Calculated properties

MnNiCu2 (I4/mmm), (100) surface, 7.0 Å film | r²SCAN | net magnetic moment μ 1.17 Bohr magnetons per atom
RuNi<sub>2</sub>Al<sub>3</sub> (No. 164), substitutional germanium on the aluminum site (next to 6 Ni and 2 Ru), 1 out of 18 | PET-MAD-S 1.6 (machine-learned potential) | substitution energy E<sub>sub</sub> 1.29 eV
PbMnBr<sub>4</sub> (No. 10), 2D slab, 3 monolayers | rVV10 | maximum atom-resolved spin moment 4.531 Bohr magnetons
A15 Mo<sub>3</sub>Sn (No. 223), substitutional arsenic on the tin site, 12.5% As-doped | r²SCAN | electronic DOS in a window of about ±0.4 eV centered on the Fermi energy 0.549 states/eV per atom
MgZn<sub>4</sub>S<sub>4</sub>Se (No. 44), substitutional gallium on the magnesium site, 1 out of 5 | r2SCAN+D4 | cell spin magnetic moment 0.986 Bohr magnetons | maximum atom-resolved spin moment 0.264 Bohr magnetons
Mg<sub>3</sub>Y<sub>3</sub>Zn<sub>2</sub>Al, slab model of the (10-10) surface, thickness t ≈ 13 Å (ordered-cell indices), La substitution at the outermost Y sites | optB88-vdW | theoretical VBM–CBM gap 0.00 eV
Cd<sub>2</sub>Zn<sub>2</sub>Se<sub>3</sub>Te (No. 5) | GGA-PBEsol | theoretical largest gap near E<sub>F</sub> 0.715 eV | theoretical energy gap between occupied and unoccupied states 0.715 eV
ScGe (No. 11) | HSE | Debye temperature from elastic constants 440.9 K
Ca<sub>2</sub>LaNbO<sub>6</sub> (No. 7), substitutional phosphorus on the oxygen site (site 6 of 6), 1 out of 24 | GGA-PBEsol | theoretical energy gap between occupied and unoccupied states 0.568 eV
ScMnRh<sub>2</sub> (110) (No. 225), slab thickness = 4.4 Å | PBEsol+SOC | γ<sub>surf</sub> 1.81 J/m²
Ba<sub>2</sub>ZrFeO<sub>6</sub> (No. 139) | r²SCAN | lattice parameter a 5.749 Å | unit-cell edge length c 8.130 Å
Cu<sub>2</sub>TeCl<sub>6</sub>, 2D slab | r²SCAN | lattice parameter a 6.513 Å | out-of-plane distance between the outermost atoms 2.973 Å
Fe<sub>2</sub>CoNi<sub>3</sub> (11-20) (No. 164), slab thickness = 6.2 Å | MACE-MPA-0 (machine-learned potential) | γ<sub>surf</sub> 2.50 J/m²
rhombohedral CdSnO<sub>3</sub> | TASK | theoretical largest gap near E<sub>F</sub> 2.695 eV | theoretical energy gap between occupied and unoccupied states 2.695 eV; vs experiment: band gap 3.07 eV (ilmenite)
Cs<sub>2</sub>TlMnCl<sub>6</sub> (110) (No. 225), slab thickness = 11.2 Å | r2SCAN+rVV10 | electronic DOS in a window of about ±0.2 eV centered on the Fermi energy 0.157 states/eV per atom | spin polarization near E<sub>F</sub> 100 % | maximum atom-resolved spin moment 4.363 Bohr magnetons
Sr<sub>2</sub>Ru<sub>3</sub>O<sub>8</sub> (110) (No. 12), slab thickness = 5.4 Å | HSE | maximum atom-resolved spin moment 1.334 Bohr magnetons
Sr<sub>5</sub>Cu<sub>2</sub>O<sub>8</sub> (No. 139), neutral native copper interstitial, 45-atom supercell | r2SCAN+D3(BJ)-ATM | cell spin magnetic moment 1 Bohr magnetons | maximum atom-resolved spin moment 0.482 Bohr magnetons
Ag5CuSn2 (Fmm2), neutral Cu vacancy, 32-atom cell, from the pure elements | HSE (remark: doubtful: it includes the strain energy of another functional's geometry) | defect formation enthalpy ΔH<sub>f</sub> 0.38 eV
Ti<sub>2</sub>NbRu<sub>6</sub>Al<sub>3</sub> (10-10) (No. 164), slab thickness = 11.1 Å | optB86b-vdW (remark: doubtful: it includes the strain energy of another functional's geometry) | γ<sub>surf</sub> 2.90 J/m²
Mg<sub>8</sub>Pt<sub>2</sub>Ni (No. 12) | r²SCAN | lattice parameter a 15.14 Å | b lattice parameter 4.473 Å | unit-cell edge length c 6.265 Å | mass per unit volume 5.393 g/cc | ⟨d<sub>NN</sub>⟩ 2.643 Å | ∠(a, c) of the conventional cell 111.0 deg
EuCuSb (P63/mmc), neutral Sb-on-Cu antisite, 24-atom cell | HSE (remark: doubtful) | electronic DOS in a window of about ±0.4 eV centered on the Fermi energy 0.152 states/eV per atom
Ca<sub>2</sub>Rh<sub>3</sub>PtSn<sub>4</sub> (No. 115), neutral platinum-on-rhodium antisite defect (4-fold site), 30-atom supercell | HSE | electronic DOS in a window of about ±0.4 eV centered on the Fermi energy 0.464 states/eV per atom
Sr<sub>2</sub>Pt<sub>4</sub>Ga<sub>3</sub>Bi (No. 21), substitutional zinc on the gallium site (4-fold site), 1 out of 9 | HSE | substitution energy E<sub>sub</sub> 0.14 eV
NiB (001) (No. 63), slab thickness = 10.4 Å | r2SCAN+rVV10 | electronic DOS in a window of about ±0.2 eV centered on the Fermi energy 0.270 states/eV per atom
SrZn<sub>2</sub>Sn<sub>2</sub> (100) (No. 11), slab thickness = 4.7 Å | HSEsol | electronic DOS in a window of about ±0.2 eV centered on the Fermi energy 0.353 states/eV per atom
HfSHBr, substitutional indium on the hafnium site in a sheet, 1 out of 9 | HSEsol (remark: doubtful) | ionization potential 6.91 eV
chalcopyrite CuBS<sub>2</sub>, substitutional sodium on the copper site, 1 out of 10 | r2SCAN+D3(BJ) | theoretical largest gap near E<sub>F</sub> 1.922 eV | theoretical energy gap between occupied and unoccupied states 1.922 eV; vs experiment: CuBS2 (I-42d): optical gap 3.61 eV (at an unstated temperature, by diffuse reflectance, on a powder)
KNaHg<sub>2</sub>Br<sub>6</sub> (11-20) (No. 148), slab thickness = 10.7 Å | EV93 | ionization potential 6.57 eV
Sn<sub>2</sub>GeSSe<sub>5</sub> (No. 156), substitutional silicon on the tin site (site 1 of 2), 1 out of 8 | HISS | theoretical largest gap near E<sub>F</sub> 0.757 eV | theoretical energy gap between occupied and unoccupied states 0.757 eV
MgY<sub>3</sub>Ir<sub>2</sub>RhZn<sub>2</sub> (No. 38), neutral zinc-on-rhodium antisite defect, relative to the pure elements, supercell of 36 atoms | r²SCAN | defect formation enthalpy ΔH<sub>f</sub> 1.31 eV
Sc3Si (Pnma), (110) surface, 8.2 Å film | r²SCAN | γ<sub>surf</sub> 1.43 J/m²
TiMo2NbTe3Se5 (Pm) | PET-OMat-S (machine-learned potential) (remark: doubtful: it includes the strain energy of another functional's geometry) | excess enthalpy over a mechanical mixture of Pmm2 TiMo<sub>2</sub>NbSe<sub>8</sub> and Pmm2 TiMo<sub>2</sub>NbTe<sub>8</sub> -2.163 meV atom⁻¹